SrCrF₆ (R3̄m, No. 166); DFT-r2SCAN; a-axis length 7.103 angstrom; c 6.843 angstrom; ρ 4.226 g cm⁻³; average nearest-neighbor distance 1.931 angstrom; vs lab value: a = 7.109, c = 6.863 Å (diffraction)
Rb3NbO8 (I-42m); DFT-HSE06; heat of formation -1.39 eV per atom
Hf₆CO₂ (P3̄1m, No. 162); mBEEF; computed bandgap energy 0.00 eV
GeBiSe (C2/m, No. 12); r2SCAN+D3(BJ); ρ 6.734 g cm⁻³; average nearest-neighbor distance 2.521 angstrom; a-axis length 11.68 angstrom; b 4.286 angstrom; c 7.106 angstrom; lattice angle β of the conventional cell 90.12 degrees
Ba₂PdS (Fd3̄m, No. 227); HSE12s (remark: doubtful: it includes the strain energy of another functional's geometry); energy per atom referenced to the R3̄m atomic arrangement 1.436 meV atom⁻¹
YSc2As3 (I4/mmm); DFT-HSE06; mean density of states in a window of roughly ±0.2 eV centred on E_F 0.064 states/eV per atom
okayamalite (Ca₂B₂SiO₇); SevenNet-0 (machine-learned potential); heat of formation -2.88 eV per atom
Zr3Ir (Pm-3n); LAK; heat of formation -0.46 eV per atom
GaAlSe2 (P-6m2), on the lattice of GaAlTe2; B1WC; computed bandgap energy 0.94 eV
BaLaNSe (Pca2₁, No. 29); MACE-MPA-0 (machine-learned potential); Hill-averaged shear modulus G_H 21.30 GPa; aggregate Young's modulus Y (VRH) 54.72 GPa; polycrystalline Poisson's ratio ν (Hill average) 0.284; longitudinal sound velocity v_l (polycrystalline) 3.748 km s⁻¹; polycrystalline shear wave velocity 2.058 km s⁻¹; Debye temperature (elastic) 218.7 K
tetragonal scheelite BiVO₄, under biaxial strain of -0.8% in the (001) plane; DFT-r2SCAN; electron effective mass m* 1.10 mₑ
VF3 (C2/m); rVV10; heat of formation -2.88 eV per atom; vs lab value: VF3 (R-3c): formation enthalpy -1263 kJ/mol (quoted experimental enthalpy)